First-principles data

Zn8S3Se2Te3 [Pm], phosphorus dopant on a sulfur site (site 2 of 3), 1/6 substitution | r²SCAN | calculated largest gap near E_F 1.486 eV | calculated energy of the lowest unoccupied state relative to the highest occupied state 0.000 eV
CaScCuSe3 [Cmcm] | GGA-PBEsol | calculated largest gap near E_F 0.561 eV | calculated energy of the lowest unoccupied state relative to the highest occupied state 0.561 eV
ZrSiO4 [I41/amd], Ga substituting for Zr, 1 in 6 | r²SCAN (remark: doubtful: the moment doesn't fit the electron count, so bands are partly filled on this k-mesh) | calculated largest gap near E_F 4.370 eV | calculated energy of the lowest unoccupied state relative to the highest occupied state 0.000 eV; vs lab value: undoped ZrSiO4 (I41/amd): band gap 7.1 eV (estimate from synchrotron-excited luminescence spectra)
Y2C3N6 [C2/m], arsenic dopant on a carbon site (site 2 of 2), 1/9 substitution | B3PW91 | calculated largest gap near E_F 1.904 eV | calculated energy of the lowest unoccupied state relative to the highest occupied state 1.904 eV | net spin magnetisation per cell 1 μ_B | maximum local spin moment 0.255 μ_B
HfSnPt2Se8 [P2/m] | DD-RSH-CAM | calculated largest gap near E_F 0.738 eV | calculated energy of the lowest unoccupied state relative to the highest occupied state 0.738 eV
Na2AcBiSe4 [P2/m] | r²SCAN | calculated largest gap near E_F 1.793 eV | calculated energy of the lowest unoccupied state relative to the highest occupied state 1.793 eV
CdSn3Zn2O6 [Pm], neutral tin-site vacancy (site 1 of 3), 24-atom supercell | HISS | calculated largest gap near E_F 1.562 eV | calculated energy of the lowest unoccupied state relative to the highest occupied state 1.562 eV
delafossite YCuO2 [R-3m], scandium dopant on a copper site, 1/7 substitution | HSE | calculated largest gap near E_F 2.035 eV | calculated energy of the lowest unoccupied state relative to the highest occupied state 1.340 eV; vs lab value: undoped YCuO2 (phase not stated): optical gap 3.5 eV